Calculated properties

With r²SCAN, we obtain for Cu3Ag3O2 [P1] a density of 8.719 g/cm³, a mean NN distance of 2.107 angstrom, a lattice parameter a of 4.721 angstrom, a b of 4.966 angstrom, a cell parameter along the c axis of 5.054 angstrom and a mean Ag–neighbor distance (2 nearest neighbors) of 2.380 angstrom.
With MACE-MPA-0 (machine-learned potential), we obtain for CaCl4K2 [C2/m] a mean atomic volume of 29.9 Å3/atom.
Calculations on barium molybdate [Cmcm] (on the lattice of SrMoO4) with BEEF-vdW yield a calculated E_g of 3.89 eV. As measured, unstrained BaMoO4 (I41/a) has a band gap of 4.43 eV (Urbach fit of absorption edge).
With HSE, we obtain for Al3Y2Zn [P6_3/mmc] an average DOS within approximately ±0.4 eV of the Fermi level of 0.517 states/eV per atom, a polycrystalline shear modulus in the Voigt-Reuss-Hill approximation of 53.74 GPa, a VRH Young's modulus of 130.8 GPa, an elastic stiffness c11 of 159.8 GPa, an elastic stiffness c12 of 44.84 GPa and an elastic stiffness c13 of 40.96 GPa.
With MACE-MPA-0 (machine-learned potential), we obtain for PbSiO4 [P2221] a mean atomic volume of 19.0 Å3/atom.
Calculations on SrLaCuIn [F-43m] with HSE yield a calculated E_g of 0.00 eV.
With GGA-PBEsol, we obtain for calcium metaantimonate [C2/m] an average high-frequency dielectric constant of 3.854 and a directionally averaged long-wavelength refractive index of 1.963.
Calculations on Ag2PdY3 [P-3m1] with GGA-PBEsol (remark: without LO-TO splitting) yield a highest phonon wavenumber at q = 0 (without LO–TO splitting) of 155 cm⁻¹.
Calculations on ordered In0.25Ga0.5Al0.25Sb [R3m] with r2SCAN+rVV10 yield a mean atomic volume of 30.2 Å3/atom.
With MACE-MPA-0 (machine-learned potential), we obtain for Cu2Hg2In2TeS5 [P1] a mean atomic volume of 25.1 Å3/atom.
Calculations on CoNi4Pd [P2/m] with r²SCAN yield a magnetization M of 0.90 μ_B/atom.
Calculations on BaCdLa2O5 [Immm] with TPSSh yield a calculated smallest direct gap of 3.586 eV.
With GGA-PBEsol, we obtain for AlGa2La [P-3m1] (remark: doubtful: the cell is unstable against strain in DFT) an elastic stiffness c11 of 123.0 GPa, an elastic stiffness c12 of 39.86 GPa, an elastic stiffness c13 of 52.21 GPa, an elastic stiffness c33 of 97.25 GPa and an elastic stiffness c44 of -133.5 GPa.
Calculations on ordered In0.5Ga0.5As0.5Sb0.5 [R3m] with HSE yield an average DOS within approximately ±0.2 eV of the Fermi level of 0.044 states/eV per atom.
Calculations on δ-tungsten mononitride with HISS (remark: without LO-TO splitting) yield a highest phonon wavenumber at q = 0 (without LO–TO splitting) of 512 cm⁻¹.
With GGA-PBEsol, we obtain for NiTi3 [P4/mmm] a phonon-induced electrical resistivity parallel to the basal plane at room temperature of 42.78 micro-ohm cm, a phonon-limited resistivity along the c axis at room temperature of 54.56 micro-ohm cm and an electron mean free path at room temperature of 2.497 nm.